When trigonal platinum disulfide (PtS₂) [P-3m1, #164] (-1.6% biaxial strain parallel to (0001)) is calculated with r2SCAN+D3(BJ)-ATM (remark: doubtful: it relaxed to a cell whose proportions differ from the given one's by over 8%; without LO-TO splitting), the ω_max(Γ) is 351 1/cm. As measured, PtS2 (P-3m1) has a highest zone-centre phonon of 343 cm⁻¹ (film, Raman). When an ultrathin sheet of indium monoselenide (InSe) (+4% uniaxial strain along the shortest lattice vector) is calculated with DFT (PBEsol), the in-plane lateral strain is -0.268 %. We ran DFT-LDA on orthorhombic Ta₂VC₃ [Immm, #71] and found that its average volume per atom is 10.1 Å3/atom. We ran GFN1-xTB (tight binding) on tetragonal SnSi₄C₅ [I-4m2, #119] (-3% biaxial strain parallel to (100)) and found that its average volume per atom is 11.1 Å3/atom. When rhombohedral GaAlN₂ [R3m, #160] is calculated with r2SCAN meta-GGA, the theoretical band gap Eg is 3.19 eV. When cubic ZnMn₂Se₄ [Fd-3m, #227] is calculated with DFT (PBE), the lattice constant a is 10.69 angstrom, the crystal density is 5.347 g/cm3 and the average nearest-neighbor distance is 2.510 angstrom. In the lab, ZnMn2Se4 (Fd-3m) shows a = 10.9 Å (spinel). When GeSiAs2O [Cc] is calculated with r2SCAN meta-GGA, the harmonic mean of the directional hole effective masses is 0.522 m0. When AlB2-type titanium diboride [P6/mmm, #191] (-3% biaxial strain parallel to (11-20)) is calculated with DFT (PBEsol), the N(E) within ~0.2 eV of EF is 0.111 states/eV per atom, the total energy per atom referenced to zero strain is 33.71 meV/atom and the average in-plane normal stress (+ tensile, − compressive) is -22.61 GPa. We ran r2SCAN meta-GGA on hexagonal TiOsP [P-62m, #189] (-1% biaxial strain parallel to (10-10)) and found that its total energy per atom referenced to zero strain is 4.094 meV/atom and its average in-plane normal stress (+ tensile, − compressive) is -4.662 GPa. We ran rSCAN on cubic Rb₂VNbO₆ [Fm-3m, #225] (remark: doubtful) and found that its harmonic mean of the directional hole effective masses is 1.467 m0. We ran MS2 on orthorhombic VGeSi [F222, #22] and found that its N(E) within ~0.2 eV of EF is 0.546 states/eV per atom. We ran GFN1-xTB (tight binding) on trigonal Ge₅Si₇ [P3m1, #156] (+2% [1-100] uniaxial strain) and found that its average volume per atom is 23.1 Å3/atom. We ran DFT (PBE) on elpasolite cesium sodium scandium chloride (remark: doubtful) and found that its harmonic mean of the directional hole effective masses is 1.920 m0. When tetragonal zirconium germanate (ZrGeO₄) [I4₁/a, #88] is calculated with DFT (PBEsol), the average volume per atom is 10.4 Å3/atom. Measurements on it find a volume of 10.41 Å³/atom (diffraction). We ran DFT (PBE) on Mg2TiSiO6 [R3] and found that its lattice constant a is 4.962 angstrom, its unit-cell parameter c is 13.72 angstrom, its crystal density is 3.755 g/cm3 and its average nearest-neighbor distance is 1.871 angstrom. We ran DFT (PBEsol) on 3C-silver and found that its average band velocity magnitude at EF is 14.14 10⁵ m/s, its shear modulus (VRH average) is 35.65 GPa, its VRH Young's modulus is 97.26 GPa, its elastic tensor component C11 is 144.6 GPa, its elastic tensor component C12 is 106.7 GPa and its elastic tensor component C44 is 54.33 GPa. Experimentally, it has a shear modulus of 28 GPa (fcc), a Young's modulus of 80 GPa (bulk), a C11 of 124 GPa (single crystal, 300 K), a C12 of 93.7 GPa (single crystal, 300 K, adiabatic) and a C44 of 45.4 GPa (fcc, single crystal, 298 K, adiabatic).